K5NpO6 in C2/m by r2SCAN shifted to the HSE06 gap with spin–orbit coupling → n_∞ 1.78, high-frequency dielectric constant 3.18, RI at 589 nm 1.83, long-wavelength birefringence 0.013, refractive-index anisotropy at 589 nm 0.016, Abbe value 21
AgCs5O2Te in P4/mmm by r2SCAN+rVV10 shifted to the HSE06 gap → n_∞ 1.89, high-frequency dielectric constant 3.57, RI at 589 nm 1.98, long-wavelength birefringence 0.069, refractive-index anisotropy at 589 nm 0.098, direct absorption edge (α = 1 μm⁻¹) 2.92 eV
FeFr2S2 in Ibam by r2SCAN+rVV10 shifted to the HSE06 gap → n_∞ 2.13, high-frequency dielectric constant 4.53, RI at 589 nm 2.32, long-wavelength birefringence 0.342, refractive-index anisotropy at 589 nm 0.638, direct absorption edge (α = 1 μm⁻¹) 2.73 eV
Be2RaN2 in I4/mcm by r2SCAN shifted to the HSE06 gap → n_∞ 2.23, high-frequency dielectric constant 4.98, RI at 589 nm 2.37, long-wavelength birefringence 0.116, refractive-index anisotropy at 589 nm 0.129, direct absorption edge (α = 1 μm⁻¹) 2.39 eV
AcPrS3 in Pnma by r2SCAN+rVV10 shifted to the HSE06 gap → n_∞ 2.52, high-frequency dielectric constant 6.35, RI at 589 nm 2.69, long-wavelength birefringence 0.030, refractive-index anisotropy at 589 nm 0.045, direct absorption edge (α = 1 μm⁻¹) 2.66 eV
ZnTlBr3 in P1 by r2SCAN shifted to the HSE06 gap with spin–orbit coupling → n_∞ 2.03, high-frequency dielectric constant 4.11, RI at 589 nm 2.10, long-wavelength birefringence 0.069, refractive-index anisotropy at 589 nm 0.083, Abbe value 19
trigonal potassium germanium fluoride by r2SCAN shifted to the HSE06 gap → n_∞ 1.42, high-frequency dielectric constant 2.03, RI at 589 nm 1.43, long-wavelength birefringence 0.010, refractive-index anisotropy at 589 nm 0.010, Abbe value 120; vs experimental value: refractive index = 1.383 (single crystal, at 589 nm, in the basal plane)
HfCs2Cl2F4 in C2/m by r2SCAN+rVV10 shifted to the HSE06 gap → n_∞ 1.60, high-frequency dielectric constant 2.56, RI at 589 nm 1.61, long-wavelength birefringence 0.070, refractive-index anisotropy at 589 nm 0.076, Abbe value 60
75R-carborundum by r2SCAN shifted to the HSE06 gap → n_∞ 2.50, high-frequency dielectric constant 6.24, RI at 589 nm 2.57, long-wavelength birefringence 0.038, refractive-index anisotropy at 589 nm 0.045, Abbe value 31; vs experimental value: SiC (75-layer polytype, R3m): size of the birefringence = 0.0409 (doped, at 584 nm, interference fringes in a prism); SiC (phase not stated): refractive index = 2.68 (average index), electronic permittivity = 6.7 (approximate)
RuCa4O6 in R-3c by r2SCAN shifted to the HSE06 gap → n_∞ 2.10, high-frequency dielectric constant 4.41, RI at 589 nm 2.24, long-wavelength birefringence 0.026, refractive-index anisotropy at 589 nm 0.006, direct absorption edge (α = 1 μm⁻¹) 2.13 eV
Ag2BaO2 in I4_1/amd by r2SCAN shifted to the HSE06 gap → n_∞ 2.25, high-frequency dielectric constant 5.05, RI at 589 nm 2.36, long-wavelength birefringence 0.013, refractive-index anisotropy at 589 nm 0.003, Abbe value 14
Cs2NiN4O12 in P-1 by r2SCAN+U shifted to the HSE06 gap → n_∞ 1.60, high-frequency dielectric constant 2.56, RI at 589 nm 1.62, long-wavelength birefringence 0.088, refractive-index anisotropy at 589 nm 0.093, Abbe value 40